compound & symmetry & method & result & experimental value \\
\hline
monoclinic Mg2 Sb2 Sr1 & C2/m, No. 12 & GGA-PBEsol & shear modulus (Hill average) 26.97 GPa; Young's modulus (Hill average) 66.29 GPa; highest zone-centre vibration of the computed cell 273.0 cm⁻¹; Poisson's ratio (Hill average) 0.229; longitudinal speed of sound in a polycrystal 4.252 km/s; transverse speed of sound in a polycrystal 2.520 km/s & - \\
rhombohedral thallium bismuth telluride & R-3m, No. 166 & GGA-PBEsol & shear modulus (Hill average) 20.95 GPa; Young's modulus (Hill average) 52.40 GPa; elastic constant C11 68.61 GPa; elastic constant C12 17.00 GPa; elastic constant C13 26.03 GPa & - \\
rutile SnO2 & P42/mnm & PET-OMAD-S (machine-learned potential) & shear modulus (Hill average) 61.72 GPa; Young's modulus (Hill average) 166.4 GPa; elastic constant C11 194.2 GPa; elastic constant C12 178.4 GPa; elastic constant C13 136.5 GPa; elastic constant C33 387.4 GPa & shear modulus 98 GPa (polycrystal, 293 K), Young's modulus 230 GPa (typical, dense ceramic), C11 261.7 GPa (cassiterite (rutile structure), 298 K), C12 177 GPa (single crystal, ultrasonic pulse superposition), C13 155.5 GPa (single crystal), C33 449.6 GPa (single crystal) \\
tetragonal C1 N1 Nb1 Zr1 & I41md, No. 109 & PET-OMat-S (machine-learned potential) & shear modulus (Hill average) 156.0 GPa; Young's modulus (Hill average) 389.0 GPa; elastic constant C11 547.5 GPa; elastic constant C12 120.6 GPa; elastic constant C13 124.5 GPa; elastic constant C33 475.7 GPa & - \\